DFT results

Compound & Space group & System & Functional & Theoretical VBM–CBM gap [eV] & expt. \\
\hline
YPtSb & F-43m & (110) surface, 6.9 Å film & r2SCAN+rVV10 & 0.00 & bulk YPtSb (F-43m): band gap = 0.16 eV (high-temperature resistivity) \\